Formula; Symmetry; System; Functional; Remark; Result; observed
rhombohedral As2SeTe2; R-3m; -; PBE+D4; -; "GH 29.36 GPa; Young's modulus (Voigt–Reuss–Hill average) 72.07 GPa; ΔE relative to C2/m -89.00 meV per atom; isotropic Poisson ratio (VRH) 0.227"; -
rhombohedral zinc tin nitride; R3m; -; PBE+D3(BJ); without LO-TO splitting; ω_max(Γ) 617 1/cm; -
monoclinic arsenic triselenide; C2/m; -; PBE+D3(BJ); -; volume per atom 22.9 Å3/atom; volume = 23.13 Å³/atom (diffraction)
tetragonal BiAlO3; P4mm; P = 2 GPa; rev-vdW-DF2; -; theoretical bandgap 1.93 eV; -
hexagonal KMgCO3F; P-6m2; -; r2SCAN; doubtful; hole conductivity effective mass (directional harmonic mean) 1.651 m_e; -
rhombohedral VHfCN; R3m; biaxially strained by -1.5% in the (0001) plane; PBEsol; -; "D(E) averaged from about 0.2 eV below to about 0.2 eV above EF 0.407 states/eV per atom; mean carrier speed at the Fermi energy 4.282 10⁵ m/s; elastic strain energy 8.541 meV per atom; average in-plane stress (tensile positive) -9.109 GPa"; -
trigonal platinum ditelluride; P-3m1; -; r2SCAN+rVV10; -; volume per atom 25.1 Å3/atom; volume = 24.43 Å³/atom (diffraction)
monoclinic YSc5GaN7; Cm; -; PET-OMAD-S+D3(BJ) (machine-learned potential); -; B0 197 GPa; -
Ni6SbSe2; I4mm; -; PBEsol; -; volume per atom 13.7 Å3/atom; -
monoclinic ordered Hf0.5Ti0.5B; P21/m; biaxially strained by -0.5% in the (001) plane; PBE; -; "unit-cell parameter a 4.741 Å; lattice constant b 3.132 Å; cell length c 6.388 Å; density ρ 8.687 g/cm³; mean nearest-neighbor separation 2.137 Å; minimum first-shell coordination distance d_min of B 1.846 Å"; -
cubic LiBaLuTeO6; F-43m; -; r2SCAN; doubtful; heat of formation -2.27 eV per atom; -
WC-type molybdenum phosphide; -; biaxially strained by +1% in the (10-10) plane; SevenNet-l3i5 (machine-learned potential); without LO-TO splitting; ω_max(Γ) 365 1/cm; unstrained MoP (P-6m2): highest zone-centre phonon = 409 cm⁻¹ (single crystal, Raman at room temperature)
monoclinic HfTa3Si3Ge; Pm; -; PBE; -; ⟨dNN⟩ (Ta site, 7-fold coordination) 2.685 Å; -
trigonal RuCoNiAl6; P3m1; -; SevenNet-l3i5 (machine-learned potential); -; "GH 18.93 GPa; Young's modulus (Voigt–Reuss–Hill average) 53.49 GPa; elastic stiffness coefficient c11 121.8 GPa; elastic stiffness coefficient c12 85.12 GPa; elastic stiffness coefficient c13 90.54 GPa; elastic stiffness coefficient c33 149.4 GPa"; -
In2GaAlO6; Cm; -; MACE-MPA-0 (machine-learned potential); -; volume per atom 12.0 Å3/atom; -
rhombohedral PbGeSeTe; R3m; -; SCAN; doubtful: it includes the strain energy of another functional's geometry; heat of formation -0.26 eV per atom; -
cubic PbSrSn2O6; Fm-3m; -; PBE; -; "isotropic Poisson ratio (VRH) 0.257; isotropic aggregate VP 5.878 km/s; polycrystalline transverse sound velocity 3.363 km/s; ΘD (elastic) 463.0 K"; -
orthorhombic ordered CrSe0.5Te0.5; Pmn21; +0.8% [100] uniaxial strain; MACE-MPA-0 (machine-learned potential); doubtful; "elastic strain energy 0.231 meV per atom; uniaxial stress (tension positive) 0.446 GPa"; -
hexagonal zinc indium sulfide; P63mc; -3% [1-100] uniaxial strain, lateral dimensions fixed; PBE+D3(BJ); -; frequency of the lowest Γ-point optical mode (negative values denote imaginary frequencies) 16.48 1/cm; -
orthorhombic Ga2B2N3As; Pmm2; P = 1 GPa; rVV10; -; theoretical direct band gap 0.949 eV; -
orthorhombic YAgSTe; Pmm2; biaxially strained by -2% in the (001) plane; r2SCAN; -; conduction-band effective mass 0.45 m_e; -
tetragonal scandium phosphate; I-4; fixed AlPO4 cell; PBEsol; -; frequency of the lowest Γ-point optical mode (negative values denote imaginary frequencies) 98.83 1/cm; -
orthorhombic CoPtNi; Imm2; -; PBE; -; "D(E) averaged from about 0.2 eV below to about 0.2 eV above EF 0.965 states/eV per atom; mean carrier speed at the Fermi energy 3.219 10⁵ m/s; spin polarisation near the Fermi level -63.34 %; maximum atom-resolved spin moment 1.966 Bohr magnetons"; -
cubic indium nitride; -; -; rSCAN; -; energy relative to wurtzite 13.04 meV per atom; -
HfZrC2O8; I-4m2; at 1.5 GPa; PBEsol; -; ΔV/V0 -0.674 %; -
alpha-beryllium sulfate; -; -; PBEsol; -; "GH 33.17 GPa; Young's modulus (Voigt–Reuss–Hill average) 73.92 GPa; elastic stiffness coefficient c11 81.01 GPa; elastic stiffness coefficient c12 -21.74 GPa; elastic stiffness coefficient c13 25.07 GPa"; -
tetragonal ordered Cs0.5K0.5GeCl3; P4/mmm; P = 6 GPa; PBEsol; -; volume per atom 24.0 Å3/atom; -
monoclinic ordered Ga0.25Al0.75N; Cm; -; PBEsol; -; theoretical direct band gap 3.334 eV; Ga0.25Al0.75N (alloy, wurtzite, P63mc): band gap = 5.25 eV (film, 300 K, deep-UV photoluminescence)
rhombohedral AlBN2; R3m; -; LDA; doubtful; hole conductivity effective mass (directional harmonic mean) 0.722 m_e; -
La2ScAlO6; P4/mcc; -; vdW-DF-cx; doubtful: it includes the strain energy of another functional's geometry; energy relative to the I4/m ordering 19.21 meV per atom; -
Zr3NbO8; P4/mmm; at 4.5 GPa; WC; doubtful; D(E) averaged from about 0.4 eV below to about 0.4 eV above EF 0.274 states/eV per atom; -
monoclinic ordered WVGe1.5Si2.5; Pm; -; r2SCAN; -; "density ρ 8.384 g/cm³; mean nearest-neighbor separation 2.563 Å; unit-cell parameter a 4.566 Å; lattice constant b 4.548 Å; cell length c 7.895 Å; β angle of the conventional unit cell 90.25 deg"; -